formula  space group  functional  theoretical electronic band gap [eV]  measured
Cs2BaTa2O7  No. 139  HSE  3.56  -
ZrBeAs2  No. 156  HSE  0.00  -
PbMgO3  No. 148  r²SCANh  2.36  -
CsLuOF2  P4/mmm  DD-r²SCANH with spin-orbit coupling  7.11  -
NaMoNF3  Cc  HSE  3.83  -
Ag2CdSe2  P-3m1  r²SCAN+rVV10  0.00  -
U4Si2C3  No. 123  GGA-PBE  0.00  -
PtBS3  No. 148  HSE  1.48  -
TaS2Cl2  No. 12  HSE  2.25  -
Na2Cd4S5  No. 160  r²SCANh  2.16  -
LuCuAu2Cl6  No. 2  HSE  3.56  -
Li2(OH)I  No. 62  HSE  5.53  -
Cs2TaO2N  Cmcm  HSE  3.70  -
CrVO4-type VPO4  Cmcm  r²SCAN  0.82  -
ScPtSn  No. 190  HSE  0.00  -
La4RhCl5  No. 71  HSE  0.00  -
BiBr3 (bismuth bromide)  No. 194  r²SCAN+D4  3.14  -
Cs2LiScI6  No. 225  an optimally tuned hybrid with spin-orbit coupling  4.44  -
ScNi5  No. 216  r²SCAN  0.00  -
FrAlHBr3  No. 19  HSE06+D3  6.40  -
CsGeCl3  Cmc21  DD-r²SCANH with spin-orbit coupling  6.36  -
wurtzite beryllium telluride  -  HSE  2.89  BeTe (zincblende, F-43m): band gap = 2.7 eV
KVF3 (potassium vanadium trifluoride)  No. 194  GGA-PBE  1.41  -
LiBH4 (lithium borohydride)  No. 40  DD-RSH-CAM  8.99  -
TeO2 (tellurium dioxide)  No. 114  HSE  4.67  TeO2 (α, P41212): optical gap = 3.75 eV
KIrS2  No. 166  HSE  2.33  -
Cs2BiO2I  No. 12  r²SCANh  2.51  -
half-Heusler TaRhSn  -  HSE  1.63  -
Li3BeTeBr3  No. 156  r²SCAN  3.65  -
BaPbP2Se6  No. 2  HSE  2.71  -
Zr4OCl4  No. 166  HSE  0.00  -
Ra2SbBr  No. 141  HSEsol  1.04  -